[DFT (PBE)] AlGaLi₂O₄ (space group C2/m), (010) surface plane, slab thickness = 4.3 Å: ionisation energy = 5.34 eV
[vdW-DF] ilmenite-type zinc metagermanate (space group R3̄), (112̄0) surface plane, slab thickness = 7.5 Å: ionisation energy = 7.19 eV
[hybrid DFT (HSE06)] Sn₂GeSe₆ (space group C2/m), ultrathin sheet, 2 ML (remark: doubtful: the step to a band edge, which was taken from another method's bands, may not hold here): ionisation energy = 6.30 eV
[DFT (LDA)] wurtzite aluminium nitride (space group P6₃mc), (101̄0) surface plane, slab thickness = 5.4 Å: ionisation energy = 5.94 eV; vs observed: AlN (P63mc): ionisation energy 9.5 eV (air-exposed epitaxial film, unchanged after sputter and anneal, synchrotron ARUPS)
[DFT (PBEsol)] Sc2O3 (space group R-3c), (0001) surface, 7.1 Å film: ionisation energy = 8.38 eV
[HSE06+D4] Ga2AsSb (space group P3m1), (11-20) surface, 10.6 Å film: ionisation energy = 5.13 eV
[PBE0@PBE] ordered Sn₀.₅Ge₀.₅O₂ (space group P4̄2₁m), (001) surface plane, slab thickness = 6.1 Å: ionisation energy = 9.68 eV
[DFT (r2SCAN)] Ta2O5 (space group Pmmn), (010) surface, 19.5 Å film: ionisation energy = 5.86 eV
[DFT (PBE)] titanous chloride, Sn dopant on a Ti site in a sheet, 12.5% Sn doping: ionisation energy = 5.36 eV
[PBE+D3(BJ)] β-GaS (space group P63/mmc), sheet, 2 layers: ionisation energy = 5.94 eV; vs observed: GaS (P63/mmc): ionisation energy 6.5 eV (ultraviolet photoemission in ultrahigh vacuum)
[DFT (PBEsol)] Bi4S3Te3 (space group Cm), (010) surface, 8.4 Å film: ionisation energy = 4.90 eV
[rev-vdW-DF2] diboron trioxide (space group R3̄c), ultrathin sheet, 2 ML: ionisation energy = 7.32 eV
[PBE+D3] CdI2-type stannic selenide, ultrathin sheet, 1 ML: ionisation energy = 5.98 eV
[DFT (PBEsol)] ordered Ga₀.₅Al₀.₅N (space group P4/mmm), (110) surface plane, slab thickness = 6.2 Å: ionisation energy = 4.34 eV
[RPBE] InBP2 (space group R3m), (11-20) surface, 5.5 Å film: ionisation energy = 4.09 eV
[hybrid DFT (HSE06)] Hf₆Se₁₀TeS, ultrathin sheet: ionisation energy = 5.98 eV
[DFT (LDA)] AlScIn₂As₄ (space group P3m1), (112̄0) surface plane, slab thickness = 10.6 Å: ionisation energy = 5.10 eV
[DFT (LDA)] B1 lithium bromide, (001) surface plane, slab thickness = 10.8 Å: ionisation energy = 6.73 eV
[PBE+D3(BJ)] hafnium trisulphide (space group P2₁/m), ultrathin sheet, 1 ML: ionisation energy = 5.88 eV
[PBE+D3(BJ)] Sb₂STe₂ (space group C2/m), ultrathin sheet, 1 ML: ionisation energy = 5.01 eV
[TPSS] AlGa₂P₂Sb, (112̄0)-oriented film, thickness t ≈ 8 Å (ordered-cell indices), As substitution at the outermost Sb sites: ionisation energy = 5.17 eV
[DFT (r2SCAN)] ordered W₀.₅Mo₀.₅O₂ (space group Cm), ultrathin sheet, 2 ML: ionisation energy = 6.69 eV
[PBE+D3] BiSbTe₃ (space group R3m), ultrathin sheet, 1 ML: ionisation energy = 5.13 eV
[DFT (PBEsol)] wurtzite zinc telluride, (112̄0) surface plane, slab thickness = 6.5 Å: ionisation energy = 5.52 eV; vs observed: ZnTe (phase not stated): ionisation energy 5.76 eV (photothreshold)